First-principles data

* calcium thioaluminate (No. 97): DD-r2SCANH computed minimum direct band gap 5.463 eV [experiment: CaAl2S4 (Fddd): band gap = 4.63 eV (single crystal, 300 K, optical energy gap)]
* K2NiF4-type barium orthostannate, uniaxial [110] strain of +2%: r2SCAN lowest Γ-point phonon frequency excluding acoustic modes (imaginary reported as negative) 83.07 cm⁻¹, ε∞ (isotropic average) 3.994, isotropically averaged refractive index n(λ → ∞) 1.998
* CdZn4Te5 (P3m1), +1% biaxial strain in the (0001) plane: r2SCAN+rVV10 computed E_gap 1.43 eV
* gadolinium pyrosilicate (No. 12), ε_biax = +1.5% in the (100) plane: DD-RSH-CAM magnetization M 1.27 μB/atom
* Li6SbO5I (No. 216), in the Li6PO5I lattice: PBEsol (remark: without LO-TO splitting) highest optical phonon frequency at Γ 763 cm⁻¹
* TiCo2Ga (No. 225), ε_biax = +1.5% in the (001) plane: PBEsol computed E_gap 0.00 eV
* molybdenum trichloride (No. 167): PBE0 (remark: not the ground state) largest local spin magnetic moment μ_spin 2.345 μ_B
* Sc5Ni3 (No. 123): r2SCAN (remark: without LO-TO splitting) highest optical phonon frequency at Γ 255 cm⁻¹
* calcium fluoroberyllate (No. 88), [110], [001] shear strain component = +5.4%: r2SCAN lowest Γ-point phonon frequency excluding acoustic modes (imaginary reported as negative) 140.1 cm⁻¹, ε∞ (isotropic average) 2.137, isotropically averaged refractive index n(λ → ∞) 1.462 [experiment: unstrained CaBeF4 (I41/amd): refractive index = 1.393 (at 589 nm, greatest principal value)]
* MnPd2Ga (No. 225): OFR2 formation energy from the elements -0.47 eV per atom [experiment: formation enthalpy = -0.565 eV/atom (L21)]
* La2RuZn3 (R-3m): HSE06 (remark: doubtful: it includes the strain energy of another functional's geometry) formation energy from the elements -0.28 eV per atom
* Ca2PtH4 (No. 139): RPA@r2SCAN formation energy from the elements -0.64 eV per atom
* CdHgMg5S7 (No. 160): PBEsol bulk modulus B0 58 GPa
* Mg2Sc2Ni (No. 139), ε_biax = -2% in the (001) plane: PBEsol (remark: doubtful) total energy per atom referenced to zero strain 3.535 meV atom⁻¹
* magnesium boron nitride (No. 176): PBEsol longitudinal acoustic velocity (polycrystalline average) 9.335 km s⁻¹, transverse elastic wave velocity in the polycrystal 5.537 km s⁻¹, Debye temperature from elastic constants 844.7 K
* Ca2Pt3Cu (R-3m): PET-OMAD-S (machine-learned potential) isotropic shear modulus μ (Hill approximation) 55.18 GPa, aggregate Young's modulus Y (VRH) 143.8 GPa, single-crystal elastic constant C11 225.2 GPa, single-crystal elastic constant C12 89.79 GPa, single-crystal elastic constant C13 68.48 GPa, single-crystal elastic constant C33 197.0 GPa
* stannite-type Cu2HgGeS4: HSE06 computed minimum direct band gap 1.185 eV [experiment: Cu2HgGeS4 (high-temperature orthorhombic, Pmn21): band gap = 1.6 eV]
* Mo2IrSi3 (No. 123), ε_biax = +2% in the (110) plane: PBEsol mean atomic volume 13.7 A^3/atom
* Sr2Bi2S5 (C2/m): r2SCAN formation energy from the elements -1.26 eV per atom
* Mn3Pd (No. 221): PBEsol magnetization M 0.36 μB/atom
* Ba2CdH6 (No. 225): G0W0+BSE index of refraction at 589 nm (excitons included) 2.413
* CsK2I3 (No. 164): PET-OMAD-S+D3(BJ) (machine-learned potential) mean atomic volume 43.4 A^3/atom
* Rb2BaThTe4 (No. 10): PET-OMat-S+D3(BJ) (machine-learned potential) mean atomic volume 41.7 A^3/atom
* PdNiGe (P4/nmm), -1% uniaxial strain along [001]: rMS-RPBEl mean atomic volume 13.4 A^3/atom